Relaxed structures from a DFT study of interstitial N in Bi2Se3 (R-3m)

They can include metastable forms and reference structures, such as a clean host or a free molecule. Learned potentials proposed many of the starting structures, and made any amorphous part.

A periodic cell (Bi20NSe30, net moment 1 μB), relaxed in HSE06 with forces of up to 0.21 eV/Å left:
51
Lattice="-10.3616 3.5894 0 -4.1447 -4.7858 -9.76 -6.217 -5.9823 9.76" pbc="T T T"
Bi -12.401 -2.356 -7.882
Bi -8.229 -2.357 -7.88
Se -6.174 -3.566 -6.354
Se -14.468 -3.577 -6.345
Se -10.323 -3.534 -6.345
Se -12.455 -0.018 -6.334
Se -16.556 -4.784 -3.465
Se -12.415 -4.787 -3.479
Se -8.255 -4.788 -3.482
Se -14.495 -1.204 -3.481
Se -10.341 -1.16 -3.497
Se -6.153 -1.128 -3.46
Bi -10.316 -5.962 -1.953
Bi -6.187 -5.979 -1.959
Bi -12.415 -2.398 -1.96
Bi -4.107 -2.374 -1.972
Bi -8.277 -2.337 -2.005
Bi -14.474 -5.95 -1.921
Bi -18.608 -5.942 -1.902
Bi -10.326 1.197 -1.901
Se -10.303 -3.544 -0.075
Se -6.164 -3.506 -0.109
Se -20.703 -7.164 -0.022
Se -12.404 -7.168 -0.039
Se -8.267 -7.18 -0.032
Se -14.426 -3.577 -0.033
Se -12.409 0.013 -0.043
Se -8.287 -0.007 -0.032
Se -4.088 0.003 -0.028
Se -16.538 -7.054 0.052
Bi -8.151 -4.715 1.752
Bi -14.547 -1.137 1.756
Bi -10.31 -8.354 1.889
Bi -12.342 -4.772 1.896
Bi -10.35 -1.189 1.903
Bi -2.03 -1.182 1.906
Bi -6.179 -1.137 1.913
Bi -16.515 -4.632 2.113
N -6.175 -5.705 2.489
Se -14.356 -5.991 3.421
Se -10.197 -5.935 3.368
Se -12.479 -2.369 3.376
Se -8.236 -2.369 3.391
Se -4.136 -2.378 3.391
Se -16.535 -2.799 4.211
Se -8.251 -7.155 6.291
Se -10.356 -3.581 6.33
Se -6.178 -3.586 6.299
Se -14.439 -3.6 6.357
Bi -8.252 -4.738 7.831
Bi -12.371 -4.765 7.898

A periodic cell (Bi20NSe30, charge -1), relaxed in HSE06 with forces of up to 0.28 eV/Å left:
51
Lattice="-10.3616 3.5894 0 -4.1447 -4.7858 -9.76 -6.217 -5.9823 9.76" pbc="T T T"
Bi -12.422 -2.41 -7.818
Bi -8.241 -2.384 -7.768
Se -14.514 -3.588 -6.309
Se -10.349 -3.593 -6.3
Se -6.264 -3.621 -6.242
Se -12.423 -0.061 -6.156
Se -16.571 -4.817 -3.466
Se -8.306 -4.766 -3.457
Se -12.614 -4.694 -3.485
Se -14.386 -1.093 -3.492
Se -10.352 -1.234 -3.386
Se -6.201 -1.225 -3.374
Bi -18.658 -6.095 -2.004
Bi -10.504 -5.898 -2.002
Bi -6.12 -5.931 -2.02
Bi -14.543 -5.96 -1.861
Bi -12.452 -2.37 -1.867
Bi -8.294 -2.436 -1.87
Bi -4.126 -2.379 -1.852
Bi -10.359 1.184 -1.872
Se -8.315 -7.161 -0.568
Se -20.675 -7.145 0.016
Se -16.646 -7.131 0.019
Se -12.396 -7.142 0.016
Se -6.204 -3.658 0.021
Se -14.567 -3.573 0.033
Se -10.356 -3.64 0.012
Se -12.43 -0.013 0.045
Se -4.137 0.008 0.032
Se -8.285 -0.002 0.051
N -8.26 -7.201 1.291
Bi -14.481 -1.195 1.948
Bi -2.064 -1.152 1.948
Bi -10.202 -8.301 2.048
Bi -8.281 -4.959 2.028
Bi -12.479 -4.816 1.978
Bi -10.327 -1.238 1.967
Bi -6.224 -1.226 1.955
Bi -16.709 -4.715 2.05
Se -14.418 -6.04 3.541
Se -12.42 -2.396 3.486
Se -4.12 -2.378 3.468
Se -8.271 -2.329 3.513
Se -10.419 -5.941 3.581
Se -6.147 -5.925 3.589
Se -14.507 -3.783 6.271
Se -6.265 -3.6 6.308
Se -8.269 -7.165 6.368
Se -10.369 -3.586 6.377
Bi -12.432 -4.804 7.897
Bi -8.277 -4.764 7.895

A periodic cell (Bi20NSe30, charge -3), relaxed in HSE06:
51
Lattice="-10.3616 3.5894 0 -4.1447 -4.7858 -9.76 -6.217 -5.9823 9.76" pbc="T T T"
Bi -12.411 -2.524 -7.914
Bi -8.252 -2.365 -7.788
Se -14.503 -3.636 -6.377
Se -10.367 -3.649 -6.355
Se -6.289 -3.621 -6.245
Se -12.423 -0.443 -6.211
Se -16.55 -4.816 -3.486
Se -8.389 -4.818 -3.513
Se -12.498 -4.75 -3.439
Se -14.49 -1.161 -3.446
Se -10.364 -1.213 -3.429
Se -6.208 -1.241 -3.418
Bi -18.621 -5.972 -1.958
Bi -6.243 -5.992 -1.978
Bi -10.372 -5.976 -1.933
Bi -12.441 -2.404 -1.863
Bi -8.323 -2.436 -1.922
Bi -4.191 -2.417 -1.865
Bi -10.363 1.236 -1.907
Bi -14.483 -5.962 -1.84
Se -8.307 -7.179 -0.223
Se -14.641 -3.519 -0.087
Se -8.254 -0.123 -0.08
Se -12.297 0.06 -0.073
Se -16.608 -7.173 -0.035
Se -12.447 -7.154 0.033
Se -20.659 -7.143 -0.03
Se -10.385 -3.644 -0.023
Se -6.224 -3.642 -0.04
Se -4.127 0.006 0.021
Bi -14.395 -1.093 1.818
Bi -12.627 -4.763 1.909
Bi -10.284 -1.292 1.897
Bi -6.233 -1.274 1.912
Bi -2.015 -1.09 1.904
Bi -8.307 -5.152 2.237
Bi -16.893 -4.611 2.223
Bi -10.05 -8.202 2.258
N -8.287 -7.175 2.982
Se -4.076 -2.357 3.403
Se -12.409 -2.331 3.402
Se -14.517 -6 3.529
Se -5.813 -5.745 3.513
Se -8.257 -2.31 3.51
Se -10.761 -5.76 3.56
Se -8.281 -7.159 6.349
Se -14.428 -3.634 6.279
Se -6.264 -3.613 6.312
Se -10.328 -3.575 6.365
Bi -8.274 -4.789 7.917
Bi -12.421 -4.747 7.869

A periodic cell (Bi20NSe30, charge +1), relaxed in HSE06 with forces of up to 0.18 eV/Å left:
51
Lattice="-10.3616 3.5894 0 -4.1447 -4.7858 -9.76 -6.217 -5.9823 9.76" pbc="T T T"
Bi -12.406 -2.337 -7.882
Bi -8.226 -2.341 -7.877
Se -6.173 -3.558 -6.354
Se -10.328 -3.521 -6.354
Se -12.46 0.012 -6.356
Se -14.478 -3.554 -6.347
Se -16.567 -4.777 -3.486
Se -12.41 -4.766 -3.487
Se -8.256 -4.766 -3.496
Se -14.469 -1.211 -3.493
Se -10.337 -1.177 -3.476
Se -6.143 -1.159 -3.474
Bi -6.199 -5.98 -1.974
Bi -10.325 -5.935 -1.975
Bi -12.405 -2.391 -1.956
Bi -8.271 -2.355 -1.981
Bi -4.13 -2.42 -1.988
Bi -14.486 -5.953 -1.941
Bi -18.616 -5.917 -1.916
Bi -10.314 1.202 -1.912
Se -12.412 -7.15 -0.052
Se -6.112 -3.516 -0.111
Se -8.3 0.035 -0.063
Se -4.118 0.043 -0.079
Se -8.236 -7.174 -0.038
Se -16.544 -7.042 0.02
Se -14.456 -3.572 -0.024
Se -10.242 -3.554 -0.036
Se -12.47 -0.013 0.01
Bi -8.152 -4.751 1.837
Bi -14.526 -1.175 1.825
Bi -10.323 -8.361 1.883
Bi -12.346 -4.771 1.892
Bi -10.33 -1.188 1.898
Bi -2.019 -1.18 1.907
Bi -6.175 -1.123 1.906
Bi -16.529 -4.659 1.956
N -6.212 -5.903 2.694
Se -14.361 -5.962 3.399
Se -10.207 -5.926 3.382
Se -12.446 -2.366 3.394
Se -8.222 -2.36 3.398
Se -4.143 -2.361 3.384
Se -16.551 -2.914 4.427
Se -8.22 -7.091 6.212
Se -14.485 -3.579 6.309
Se -10.362 -3.573 6.303
Se -6.174 -3.54 6.285
Bi -8.234 -4.685 7.808
Bi -12.324 -4.812 7.876
Se -6.215 -5.956 9.725

A periodic cell (Bi20NSe30, charge +3), relaxed in DD-RSH-CAM with forces of up to 0.26 eV/Å left:
51
Lattice="-10.3616 3.5894 0 -4.1447 -4.7858 -9.76 -6.217 -5.9823 9.76" pbc="T T T"
Bi -12.396 -2.382 -7.856
Bi -8.226 -2.383 -7.846
Se -10.305 -3.574 -6.33
Se -14.441 -3.534 -6.263
Se -6.149 -3.53 -6.295
Se -12.378 0.02 -6.349
Se -8.275 -4.78 -3.553
Se -16.573 -4.799 -3.535
Se -12.39 -4.748 -3.523
Se -14.483 -1.206 -3.54
Se -10.353 -1.159 -3.53
Se -6.165 -1.168 -3.518
Bi -6.224 -6.001 -2.028
Bi -14.479 -5.946 -1.996
Bi -12.466 -2.366 -2.023
Bi -8.287 -2.358 -2.05
Bi -10.214 1.198 -1.958
Bi -18.606 -5.917 -1.908
Bi -10.33 -5.87 -1.942
Bi -4.232 -2.449 -1.933
Se -6.08 -3.488 -0.205
Se -12.396 -7.155 -0.062
Se -8.228 -7.168 -0.065
Se -8.303 0.029 -0.084
Se -4.066 0.01 -0.072
Se -20.689 -7.159 -0.03
Se -16.538 -7.119 -0.012
Se -14.464 -3.545 -0.046
Se -10.22 -3.551 0.051
Se -12.481 -0.036 0.086
Bi -16.581 -4.833 1.807
Bi -8.389 -4.77 1.838
Bi -14.362 -1.139 1.769
Bi -10.319 -8.388 1.878
Bi -12.471 -4.736 1.893
Bi -6.134 -1.161 1.92
Bi -10.286 -1.15 1.96
Bi -1.979 -1.158 1.957
N -6.448 -6.256 2.976
Se -14.478 -5.951 3.42
Se -10.319 -5.912 3.393
Se -8.212 -2.407 3.424
Se -4.1 -2.355 3.412
Se -12.431 -2.338 3.425
Se -6.223 -6.042 4.612
Se -8.005 -6.982 5.987
Se -14.417 -3.653 6.294
Se -10.33 -3.576 6.278
Se -6.156 -3.447 6.297
Bi -8.216 -4.642 7.848
Bi -12.295 -4.839 7.869

A periodic cell (Bi20NSe30, charge +2, net moment 1 μB), relaxed in DD-RSH-CAM with forces of up to 0.15 eV/Å left:
51
Lattice="-10.3616 3.5894 0 -4.1447 -4.7858 -9.76 -6.217 -5.9823 9.76" pbc="T T T"
Bi -8.396 -2.317 -8.005
Bi -12.44 -2.406 -7.868
N -5.763 -3.849 -6.909
Se -10.358 -3.561 -6.377
Se -12.427 0.028 -6.364
Se -14.504 -3.583 -6.343
Se -6.049 -3.795 -5.217
Se -14.684 -1.127 -3.718
Se -16.584 -4.786 -3.528
Se -12.405 -4.802 -3.52
Se -10.354 -1.234 -3.502
Se -6.247 -1.121 -3.496
Se -8.371 -4.795 -3.446
Bi -18.697 -5.965 -2.083
Bi -14.491 -5.957 -2.006
Bi -4.173 -2.307 -1.968
Bi -10.376 1.192 -2.01
Bi -10.405 -6.04 -1.948
Bi -6.291 -5.999 -1.938
Bi -12.32 -2.471 -1.921
Bi -8.289 -2.348 -1.918
Se -12.447 -7.188 -0.052
Se -8.307 -7.187 -0.05
Se -6.236 -3.595 -0.051
Se -14.527 -3.548 -0.067
Se -10.472 -3.533 -0.146
Se -12.449 0.043 -0.064
Se -8.311 0.024 -0.061
Se -4.134 0 -0.093
Se -16.47 -7.193 0.067
Bi -10.334 -8.45 1.804
Bi -1.989 -1.198 1.78
Bi -12.469 -4.797 1.899
Bi -8.272 -4.799 1.93
Bi -16.572 -4.73 1.896
Bi -14.483 -1.154 1.872
Bi -10.365 -1.183 1.9
Bi -6.209 -1.198 1.874
Se -14.535 -5.971 3.414
Se -10.389 -6.004 3.38
Se -6.24 -5.915 3.442
Se -12.441 -2.376 3.415
Se -8.286 -2.376 3.419
Se -4.096 -2.318 3.382
Se -8.335 -7.18 6.223
Se -14.524 -3.592 6.205
Se -10.374 -3.579 6.222
Se -6.201 -3.607 6.188
Bi -8.323 -4.785 7.749
Bi -12.451 -4.736 7.778
Se -16.546 -2.389 9.66

A periodic cell (Bi20NSe30, charge +1, net moment 2 μB), relaxed in DD-RSH-CAM with forces of up to 0.39 eV/Å left:
51
Lattice="-10.3616 3.5894 0 -4.1447 -4.7858 -9.76 -6.217 -5.9823 9.76" pbc="T T T"
Bi -12.397 -2.364 -7.832
Bi -8.228 -2.364 -7.831
Se -12.36 0.073 -6.357
Se -14.452 -3.554 -6.294
Se -10.313 -3.547 -6.308
Se -6.159 -3.549 -6.304
Se -16.567 -4.788 -3.514
Se -12.403 -4.775 -3.528
Se -8.261 -4.761 -3.516
Se -14.448 -1.172 -3.515
Se -10.328 -1.166 -3.5
Se -6.159 -1.139 -3.48
Bi -14.466 -5.965 -1.984
Bi -6.189 -5.964 -2.008
Bi -10.341 -5.933 -1.968
Bi -12.408 -2.37 -2.009
Bi -8.267 -2.354 -1.98
Bi -18.622 -5.949 -1.942
Bi -4.11 -2.374 -1.93
Bi -10.313 1.215 -1.899
Se -8.255 -7.16 -0.076
Se -14.435 -3.571 -0.07
Se -6.171 -3.544 -0.07
Se -20.694 -7.172 -0.013
Se -16.53 -7.064 0.017
Se -12.405 -7.145 -0.038
Se -10.265 -3.569 -0.013
Se -12.443 -0.017 0.012
Se -8.271 0.017 -0.007
Se -4.091 0.025 -0.003
Bi -8.232 -4.755 1.748
Bi -16.526 -4.765 1.751
Bi -14.477 -1.185 1.761
Bi -10.318 -8.353 1.905
Bi -12.378 -4.769 1.915
Bi -10.308 -1.188 1.94
Bi -6.171 -1.17 1.926
Bi -2.03 -1.184 1.933
N -6.184 -5.892 2.573
Se -14.473 -5.913 3.411
Se -10.259 -5.938 3.4
Se -12.441 -2.363 3.415
Se -8.224 -2.406 3.426
Se -4.119 -2.402 3.416
Se -6.194 -6.071 4.325
Se -8.264 -7.165 6.318
Se -14.459 -3.624 6.329
Se -10.351 -3.605 6.293
Se -6.195 -3.562 6.291
Bi -12.368 -4.809 7.86
Bi -8.265 -4.747 7.869

A periodic cell (Bi20NSe30, net moment 1 μB), relaxed in DD-RSH-CAM with forces of up to 0.41 eV/Å left:
51
Lattice="-10.3616 3.5894 0 -4.1447 -4.7858 -9.76 -6.217 -5.9823 9.76" pbc="T T T"
Bi -12.401 -2.357 -7.877
Bi -8.229 -2.357 -7.874
Se -14.467 -3.576 -6.329
Se -6.174 -3.565 -6.339
Se -10.323 -3.533 -6.327
Se -12.454 -0.016 -6.32
Se -16.556 -4.786 -3.482
Se -12.415 -4.788 -3.495
Se -8.255 -4.789 -3.499
Se -14.495 -1.206 -3.497
Se -10.34 -1.161 -3.513
Se -6.151 -1.128 -3.475
Bi -10.316 -5.963 -1.959
Bi -6.188 -5.979 -1.964
Bi -12.415 -2.398 -1.965
Bi -4.104 -2.375 -1.978
Bi -8.276 -2.338 -2.011
Bi -14.474 -5.951 -1.927
Bi -18.608 -5.943 -1.908
Bi -10.329 1.196 -1.905
Se -10.303 -3.544 -0.075
Se -6.164 -3.506 -0.11
Se -20.704 -7.163 -0.02
Se -12.404 -7.167 -0.038
Se -8.267 -7.179 -0.033
Se -14.426 -3.577 -0.035
Se -12.412 0.012 -0.041
Se -8.287 -0.007 -0.032
Se -4.088 0.002 -0.027
Se -16.537 -7.052 0.053
Bi -8.15 -4.717 1.76
Bi -14.548 -1.141 1.764
Bi -10.31 -8.353 1.895
Bi -12.342 -4.772 1.902
Bi -10.35 -1.19 1.909
Bi -2.031 -1.183 1.912
Bi -6.18 -1.137 1.919
Bi -16.514 -4.624 2.121
N -6.176 -5.703 2.486
Se -14.357 -5.992 3.437
Se -10.197 -5.934 3.386
Se -12.478 -2.368 3.394
Se -8.235 -2.369 3.409
Se -4.136 -2.379 3.407
Se -16.535 -2.791 4.22
Se -8.25 -7.153 6.272
Se -14.441 -3.604 6.339
Se -10.359 -3.583 6.314
Se -6.178 -3.589 6.282
Bi -8.252 -4.737 7.825
Bi -12.373 -4.764 7.894

A periodic cell (Bi20NSe30, charge -1), relaxed in DD-RSH-CAM with forces of up to 0.38 eV/Å left:
51
Lattice="-10.3616 3.5894 0 -4.1447 -4.7858 -9.76 -6.217 -5.9823 9.76" pbc="T T T"
Bi -12.422 -2.408 -7.813
Bi -8.243 -2.382 -7.764
Se -14.512 -3.588 -6.293
Se -10.35 -3.593 -6.284
Se -6.256 -3.616 -6.229
Se -12.423 -0.057 -6.14
Se -16.57 -4.819 -3.483
Se -8.305 -4.767 -3.474
Se -12.611 -4.696 -3.499
Se -14.39 -1.094 -3.507
Se -10.351 -1.235 -3.402
Se -6.201 -1.226 -3.389
Bi -18.658 -6.089 -2.005
Bi -10.499 -5.902 -2.004
Bi -6.125 -5.935 -2.021
Bi -14.542 -5.96 -1.866
Bi -12.452 -2.37 -1.873
Bi -8.293 -2.436 -1.875
Bi -4.127 -2.38 -1.858
Bi -10.359 1.185 -1.877
Se -8.315 -7.16 -0.559
Se -20.676 -7.146 0.015
Se -16.644 -7.132 0.019
Se -12.398 -7.143 0.017
Se -6.204 -3.657 0.021
Se -14.566 -3.574 0.033
Se -10.357 -3.639 0.012
Se -12.429 -0.013 0.045
Se -4.138 0.009 0.033
Se -8.285 -0.003 0.051
N -8.26 -7.201 1.298
Bi -10.203 -8.302 2.049
Bi -8.281 -4.956 2.029
Bi -12.479 -4.815 1.982
Bi -14.482 -1.195 1.952
Bi -10.329 -1.238 1.971
Bi -6.223 -1.228 1.959
Bi -2.062 -1.153 1.953
Bi -16.708 -4.715 2.053
Se -12.421 -2.395 3.503
Se -4.118 -2.377 3.484
Se -8.271 -2.336 3.526
Se -14.426 -6.034 3.554
Se -10.418 -5.941 3.595
Se -6.149 -5.924 3.603
Se -14.508 -3.78 6.256
Se -6.265 -3.603 6.291
Se -8.269 -7.165 6.352
Se -10.369 -3.586 6.361
Bi -12.432 -4.804 7.891
Bi -8.277 -4.764 7.891

A periodic cell (Bi20NSe30, charge -3), relaxed in DD-RSH-CAM with forces of up to 0.24 eV/Å left:
51
Lattice="-10.3616 3.5894 0 -4.1447 -4.7858 -9.76 -6.217 -5.9823 9.76" pbc="T T T"
Bi -12.412 -2.521 -7.915
Bi -8.255 -2.361 -7.781
Se -14.497 -3.629 -6.362
Se -10.371 -3.647 -6.35
Se -6.274 -3.616 -6.234
Se -12.427 -0.447 -6.198
Se -16.551 -4.816 -3.496
Se -8.386 -4.819 -3.52
Se -14.488 -1.158 -3.456
Se -12.499 -4.747 -3.446
Se -10.362 -1.212 -3.443
Se -6.203 -1.241 -3.433
Bi -18.624 -5.967 -1.964
Bi -6.247 -5.992 -1.986
Bi -10.374 -5.985 -1.936
Bi -12.443 -2.397 -1.868
Bi -8.318 -2.435 -1.929
Bi -4.183 -2.413 -1.872
Bi -10.358 1.237 -1.914
Bi -14.487 -5.961 -1.847
Se -8.302 -7.179 -0.228
Se -14.641 -3.518 -0.083
Se -8.254 -0.122 -0.078
Se -12.298 0.063 -0.07
Se -16.606 -7.17 -0.031
Se -12.444 -7.155 0.032
Se -20.659 -7.136 -0.029
Se -10.387 -3.647 -0.018
Se -6.224 -3.645 -0.037
Se -4.125 0.008 0.022
Bi -14.394 -1.093 1.819
Bi -12.627 -4.763 1.915
Bi -10.287 -1.289 1.904
Bi -6.229 -1.277 1.917
Bi -2.008 -1.096 1.912
Bi -8.31 -5.151 2.24
Bi -16.894 -4.616 2.224
Bi -10.059 -8.207 2.258
N -8.292 -7.177 3.005
Se -4.074 -2.354 3.409
Se -12.41 -2.335 3.407
Se -14.534 -5.99 3.541
Se -5.811 -5.748 3.519
Se -8.257 -2.327 3.523
Se -10.764 -5.759 3.575
Se -8.281 -7.158 6.335
Se -14.436 -3.638 6.263
Se -6.266 -3.617 6.294
Se -10.326 -3.578 6.361
Bi -12.425 -4.752 7.864
Bi -8.268 -4.788 7.912

A periodic cell (Bi20NSe30, charge +1), relaxed in DD-RSH-CAM with forces of up to 0.33 eV/Å left:
51
Lattice="-10.3616 3.5894 0 -4.1447 -4.7858 -9.76 -6.217 -5.9823 9.76" pbc="T T T"
Bi -12.406 -2.337 -7.876
Bi -8.227 -2.34 -7.872
Se -14.477 -3.555 -6.331
Se -6.173 -3.557 -6.339
Se -10.328 -3.52 -6.336
Se -12.46 0.013 -6.342
Se -16.568 -4.779 -3.502
Se -12.411 -4.767 -3.504
Se -8.256 -4.766 -3.513
Se -14.47 -1.21 -3.509
Se -10.335 -1.177 -3.492
Se -6.141 -1.16 -3.488
Bi -6.199 -5.98 -1.98
Bi -10.325 -5.937 -1.981
Bi -12.404 -2.391 -1.961
Bi -8.27 -2.356 -1.987
Bi -4.125 -2.42 -1.993
Bi -14.486 -5.953 -1.947
Bi -18.616 -5.917 -1.92
Bi -10.318 1.199 -1.913
Se -12.412 -7.149 -0.051
Se -6.113 -3.516 -0.112
Se -8.299 0.035 -0.064
Se -4.118 0.042 -0.077
Se -8.237 -7.174 -0.04
Se -16.543 -7.041 0.021
Se -14.455 -3.573 -0.026
Se -10.243 -3.554 -0.037
Se -12.469 -0.012 0.01
Bi -8.148 -4.755 1.846
Bi -14.529 -1.18 1.834
Bi -10.323 -8.358 1.888
Bi -12.345 -4.771 1.898
Bi -10.33 -1.19 1.903
Bi -2.019 -1.182 1.913
Bi -6.178 -1.124 1.912
Bi -16.528 -4.651 1.966
N -6.21 -5.898 2.688
Se -14.361 -5.961 3.415
Se -10.208 -5.925 3.4
Se -12.445 -2.366 3.411
Se -8.222 -2.359 3.417
Se -4.143 -2.361 3.398
Se -16.55 -2.908 4.431
Se -8.218 -7.09 6.196
Se -14.487 -3.583 6.293
Se -10.365 -3.576 6.288
Se -6.173 -3.544 6.269
Bi -8.235 -4.684 7.803
Bi -12.327 -4.81 7.872
Se -6.216 -5.956 9.727
